First-principles data

Task: estimate the GGA-PBE result for gallium(III) antimonide (GaSb) (space group P4/mmm, #123).
Answer: density 6.305 g/cm3, mean nearest-neighbour distance 2.879 angstrom, a 4.091 angstrom, cell length c 9.040 angstrom and mean distance between the gallium site and the 6 closest atoms 2.959 angstrom
In the lab, GaSb (F-43m) shows a density of 5.6 g/cm³.

Q: What does GGA-PBEsol give for BaSrHf2Ag4Bi4 (space group R3m)?
A: The density is 9.159 g/cm3, the mean nearest-neighbour distance is 2.901 angstrom, the a is 4.660 angstrom, the cell length c is 53.50 angstrom and the mean radius of the first coordination shell around the silver site is 2.898 angstrom.

Q: What does GGA-PBEsol give for Li<sub>2</sub>RhGa (space group F-43m, #216) (+1.5% equibiaxial strain in (001))?
A: The density is 5.918 g/cm3, the mean nearest-neighbour distance is 2.572 angstrom, the minimum distance from Li to its nearest neighbors is 2.572 angstrom, the largest Li–ligand distance in the first coordination shell is 2.572 angstrom and the lattice strain perpendicular to the (001) planes is -1.783 %.

Q: What does GGA-PBE give for Fe<sub>3</sub>Ag<sub>3</sub>Ga<sub>2</sub> (space group Pmmm, #47)?
A: The density is 8.783 g/cm3, the mean nearest-neighbour distance is 2.661 angstrom, the a is 3.934 angstrom, the b lattice parameter is 4.008 angstrom, the cell length c is 7.561 angstrom and the mean radius of the first coordination shell around the iron site is 2.777 angstrom.

Q: What does GGA-PBE give for Ag<sub>2</sub>In (space group P6<sub>3</sub>/mmc, #194)?
A: The density is 9.266 g/cm3, the mean nearest-neighbour distance is 2.836 angstrom, the a is 4.828 angstrom, the cell length c is 5.870 angstrom and the mean radius of the first coordination shell around the silver site is 3.072 angstrom.

Task: estimate the GGA-PBEsol result for WSiC2 (space group P-4m2).
Answer: density 8.364 g/cm3, mean nearest-neighbour distance 1.940 angstrom, a 3.134 angstrom, cell length c 4.769 angstrom and mean distance between the tungsten site and the 4 closest atoms 2.032 angstrom

Q: What does GGA-PBEsol give for RhAuCu<sub>2</sub>Zn<sub>4</sub> (space group Pmmm, #47)?
A: The density is 10.71 g/cm3, the mean nearest-neighbour distance is 2.594 angstrom, the a is 3.499 angstrom, the b lattice parameter is 5.481 angstrom, the cell length c is 5.567 angstrom and the mean distance between the rhodium site and the 12 closest atoms is 2.668 angstrom.

Task: estimate the r²SCAN result for RuGe (space group Pnma, #62).
Answer: density 9.795 g/cm3, mean nearest-neighbour distance 2.496 angstrom, a 5.930 angstrom, b lattice parameter 3.074 angstrom, cell length c 6.461 angstrom and mean distance between the ruthenium site and the 10 closest atoms 2.716 angstrom

Q: What does GGA-PBE give for La2CdPb (space group Amm2)?
A: The density is 7.468 g/cm3, the mean nearest-neighbour distance is 3.226 angstrom, the a is 4.674 angstrom, the b lattice parameter is 4.692 angstrom, the cell length c is 12.11 angstrom and the mean distance between the lead site and the 2 closest atoms is 3.077 angstrom.

Task: estimate the GGA-PBE result for TeCr<sub>3</sub>O<sub>8</sub> (space group Pm, #6).
Answer: density 4.889 g/cm3, mean nearest-neighbour distance 1.917 angstrom, a 4.767 angstrom, b lattice parameter 3.047 angstrom, cell length c 9.630 angstrom and interaxial angle β in the conventional cell 91.99 deg

Task: estimate the GGA-PBE result for CrFeAs (space group P-62m, #189) (remark: not the ground state).
Answer: density 7.806 g/cm3, mean nearest-neighbour distance 2.391 angstrom, a 6.058 angstrom, cell length c 3.670 angstrom and mean distance between the iron site and the 4 closest atoms 2.347 angstrom
Measurements on CrFeAs (P-62m) find a = 6.068, c = 3.657 Å (powder).

Task: estimate the GGA-PBE result for elemental antimony (Sb) (space group P6/mmm, #191) (at 1 gigapascals).
Answer: density 7.055 g/cm3, mean nearest-neighbour distance 3.076 angstrom and mean distance between the antimony site and the 12 closest atoms 3.652 angstrom
Measurements on Sb (grey, R-3m) at ambient pressure find a density of 6.69 g/cm³.

Q: What does GGA-PBE give for TaAl (space group P4/mmm, #123)?
A: The density is 10.27 g/cm3, the mean nearest-neighbour distance is 2.835 angstrom, the a is 2.835 angstrom, the cell length c is 4.185 angstrom and the min. NN distance for Al is 2.835 angstrom.

Q: What does rev-vdW-DF2 give for Pb<sub>3</sub>SnSe<sub>4</sub> (space group P4mm, #99)?
A: The density is 7.776 g/cm3, the mean nearest-neighbour distance is 2.962 angstrom, the a is 5.265 angstrom, the cell length c is 8.136 angstrom and the mean distance between the selenium site and the 4 closest atoms is 2.975 angstrom.

Task: estimate the r²SCAN result for C14 ZrCr2 (space group P63/mmc).
Answer: density 7.215 g/cm3, mean nearest-neighbour distance 2.627 angstrom, a 5.074 angstrom, cell length c 8.060 angstrom and mean distance between the zirconium site and the 16 closest atoms 2.981 angstrom
In experiments on it, a = 5.092 Å (C14, unbaked, X-ray diffraction). In experiments on ZrCr2 (phase not stated), the density is 6.8 g/cm³.

Task: estimate the GGA-PBEsol result for Mo<sub>2</sub>CoNi (space group Pmmm, #47).
Answer: density 10.19 g/cm3, mean nearest-neighbour distance 2.587 angstrom, a 2.617 angstrom, b lattice parameter 3.694 angstrom, cell length c 5.216 angstrom and mean distance between the molybdenum site and the 12 closest atoms 2.613 angstrom